{"formula": "Ni4CuAl3", "sg": "#123", "xc": "MS0", "average DOS within approximately ±0.4 eV of the Fermi level [states/eV per atom]": 0.479}
{"formula": "magnesium orthosilicate", "sg": "#227", "case": "substitutional Bi impurity at the Mg site (Bi(Mg)), 25% Bi", "xc": "MS1", "total magnetic moment per cell [Bohr magnetons]": 1, "largest atomic spin magnetic moment [Bohr magnetons]": 0.338}
{"formula": "SrLaAg2Ge2", "sg": "#164", "xc": "r2SCAN+SOC", "remark": "doubtful: it includes the strain energy of another functional's geometry", "heat of formation [eV per atom]": -0.61}
{"formula": "ScNi2AsO6", "sg": "#146", "case": "neutral Ni vacancy (V(Ni)) (site 2 of 2), 40-atom cell", "xc": "DD-PBE0", "theoretical largest Eg near the Fermi energy [eV]": 1.332, "theoretical energy separation between the highest filled and lowest empty states [eV]": 0.351, "total magnetic moment per cell [Bohr magnetons]": 0.000, "largest atomic spin magnetic moment [Bohr magnetons]": 1.621}
{"formula": "ferroelectric lithium niobate", "experiment": "a = 5.148, c = 13.863 Å (293 K, diffraction)", "xc": "HSE06", "unit cell dimension a [Å]": 5.132, "c-axis length [Å]": 13.85}
{"formula": "WC-type zirconium monotelluride", "case": "substitutional Na impurity at the Zr site (Na(Zr)), 6.25% Na", "xc": "HSE06", "average DOS within approximately ±0.4 eV of the Fermi level [states/eV per atom]": 0.296}
{"formula": "NaLiTaNbTe4", "sg": "C2/m", "xc": "r²SCAN", "V/N [A^3/atom]": 24.1}
{"formula": "Cu4In2Al2S6TeSe", "sg": "#1", "xc": "LDA", "electron band mass [m_e]": 0.11}
{"formula": "Ge9C (010) surface", "sg": "#8", "case": "5.8 Å film", "xc": "r²SCAN", "E_vac − EF [eV]": 4.97}
{"formula": "InGaNAs (11-20) surface", "sg": "#160", "case": "7.4 Å film", "xc": "HISS", "VBM depth below vacuum [eV]": 5.43}
{"formula": "SrScCuSSe2", "sg": "Cmcm", "case": "(110) surface, 3.7 Å film", "xc": "PBEsol", "theoretical energy band gap [eV]": 1.00}
{"formula": "ScInF4", "sg": "#15", "case": "substitutional Tl impurity at the In site (Tl(In)), 1 in 6", "xc": "DD-RSH-CAM", "theoretical largest Eg near the Fermi energy [eV]": 4.908, "theoretical energy separation between the highest filled and lowest empty states [eV]": 4.908}
{"formula": "Pt2Cu3Al2 (11-20) surface", "sg": "#160", "case": "6.9 Å film", "xc": "BEEF-vdW", "E_vac − EF [eV]": 4.82}
{"formula": "NiSnSb", "sg": "R-3m", "case": "(0001) surface, 21.1 Å film", "xc": "PBEsol", "surface energy [J/m2]": 0.54}
{"formula": "SrPtGe", "sg": "P213", "case": "(001) surface, 6.6 Å film", "xc": "r2SCAN+D3(BJ)+SOC", "E_vac − EF [eV]": 3.35}
{"formula": "Ca3CuRhO6", "sg": "C2/c", "xc": "PBEsol", "largest atomic spin magnetic moment [Bohr magnetons]": 0.343}
{"formula": "HgZn3S4 (11-20) surface", "sg": "#156", "case": "9.6 Å film", "xc": "PBEsol", "CBM depth below vacuum [eV]": 4.19}
{"formula": "TaPt2S3Se3", "sg": "Cm", "xc": "rVV10", "average DOS within approximately ±0.2 eV of the Fermi level [states/eV per atom]": 0.500, "modulus of rigidity (Hill average) [GPa]": 22.99, "Hill-averaged Young's modulus [GPa]": 58.88, "ν_VRH": 0.281}
{"formula": "Hf3Zn2 (101) surface", "sg": "#123", "case": "12.7 Å film", "xc": "r²SCAN", "average DOS within approximately ±0.2 eV of the Fermi level [states/eV per atom]": 0.754}
{"formula": "Co5InAl4 (110) surface", "sg": "#123", "case": "4.0 Å film", "xc": "PBEsol+SOC", "average DOS within approximately ±0.2 eV of the Fermi level [states/eV per atom]": 1.329, "largest atomic spin magnetic moment [Bohr magnetons]": 1.317, "maximum magnitude of the site-projected orbital moment [Bohr magnetons]": 0.089}
{"formula": "Ba2AuCu", "case": "film, in (11-20) orientation,, about 9 Å thick, with Hg for the outermost Au", "xc": "PBEsol", "average distance from each atom to its closest neighbor [Å]": 2.907, "geometric thickness (center to center of the outermost atoms) [Å]": 7.045, "distance from a substituent to the closest unsubstituted atom of the slab [Å]": 2.594}
{"formula": "CrRu2 (001) surface", "sg": "#12", "case": "12.0 Å film", "xc": "LDA", "magnetic moment [Bohr magnetons per atom]": 0.20}
{"formula": "Nb3WMn8", "sg": "P3m1", "case": "Cu substituting for Mn (site 2 of 4), 1 in 24", "xc": "MACE-MPA-0 (machine-learned potential)", "remark": "doubtful: the cells may differ in a second way, such as a distortion that only some of them made, so their differences needn't come from the stated change", "energy of substitution [eV]": 0.92}
{"formula": "TaIr3Al2", "sg": "#123", "xc": "LDA", "average DOS within approximately ±0.4 eV of the Fermi level [states/eV per atom]": 0.302}
{"formula": "AgZnIn", "sg": "#156", "case": "neutral In antisite on the Zn site (In(Zn)), 27-atom cell", "xc": "GAM", "average DOS within approximately ±0.4 eV of the Fermi level [states/eV per atom]": 0.347}
{"formula": "Ti5In4Al (110) surface", "sg": "#123", "case": "8.3 Å film", "xc": "r²SCAN", "E_vac − EF [eV]": 4.14}
{"formula": "MgLa5Sc2", "sg": "I4mm", "xc": "PBEsol", "unit cell dimension a [Å]": 6.967, "c-axis length [Å]": 9.881}
{"formula": "magnesium tin nitride (110) surface", "sg": "#122", "case": "3.4 Å film", "xc": "MACE-MPA-0+D3(BJ) (machine-learned potential)", "surface energy [J/m2]": 1.76}
{"formula": "Sc6PtTe2", "sg": "#157", "case": "neutral Te vacancy (V(Te)), 27-atom cell", "xc": "PBEsol", "average DOS within approximately ±0.4 eV of the Fermi level [states/eV per atom]": 1.169}
{"formula": "Sr2Cu (100) surface", "sg": "#139", "case": "9.5 Å film", "xc": "HISS", "E_vac − EF [eV]": 2.94}
{"formula": "palladium trifluoride (10-10) surface", "sg": "#150", "case": "15.6 Å film", "xc": "SOGGA", "E_vac − EF [eV]": 7.81}
{"formula": "B6P5N", "sg": "P-62m", "xc": "MGGAC", "electron band mass [m_e]": 0.29}